Simulation summary

## TiMo3S6Se2, sheet, +2% biaxial strain in its plane
HSE06 results
remark: doubtful: the step to a band edge, which was taken from another method's bands, may not hold here
calculated minimum direct band gap: 0.546 eV

## Ge2SbAsTe5 (space group P3m1, No. 156), (0001)-plane biaxial strain: +1.5%, cell clamped out of plane
LDA results
calculated minimum direct band gap: 0.360 eV

## HfZrO4 (space group Pc, No. 7), under an applied pressure of 16 GPa
PBE results
calculated minimum direct band gap: 4.496 eV

## 4H-SiC, -1.5% biaxial strain parallel to (0001)
PBEsol results
calculated minimum direct band gap: 3.171 eV
measured: unstrained SiC (cubic, F-43m): smallest direct gap 6.0 eV (300 K)

## Li3LaBi2 (space group P-3m1, No. 164), +1% biaxial strain parallel to (0001)
r²SCAN+D3(BJ)-ATM results
calculated minimum direct band gap: 0.990 eV

## TiGe2N4 (space group R3m), on the lattice of SnGe2N4
PBEsol results
calculated minimum direct band gap: 1.010 eV

## delafossite CuInO2, -1% axial strain in the [0001] direction
r2SCAN results
calculated minimum direct band gap: 1.206 eV

## Pb2HfTiO6 (space group Imm2, No. 44)
GW (G₀W₀@PBE) results
calculated minimum direct band gap: 4.177 eV

## ZrSnS4 (space group P3m1, No. 156)
PBE0@PBE results
calculated minimum direct band gap: 3.145 eV

## wurtzite CdSe
rVV10 results
calculated minimum direct band gap: 0.280 eV
measured: band gap 1.8 eV (295 K)

## chalcopyrite CuAlTe2
PBE results
calculated minimum direct band gap: 0.978 eV
measured: band gap 2.06 eV

## C5Si (space group P3m1, No. 156), -0.75% biaxial strain parallel to (0001)
PBE0 results
calculated minimum direct band gap: 4.991 eV

## 2H-AgGaO2
HSEsol results
calculated minimum direct band gap: 3.466 eV
measured: AgGaO2 (β, cristobalite structure, Pna21): band gap 2.18 eV

## In5GaTe2Se4, two-dimensional structure, both in-plane lattice constants changed by +3%
HSE06+D3(BJ) results
calculated minimum direct band gap: 1.832 eV

## InB7N8 (space group Cmm2), at 4 GPa
SCAN results
calculated minimum direct band gap: 2.982 eV

## Sc3BN4 (space group P3m1, No. 156)
GW (G₀W₀@PBEsol) results
calculated minimum direct band gap: 3.319 eV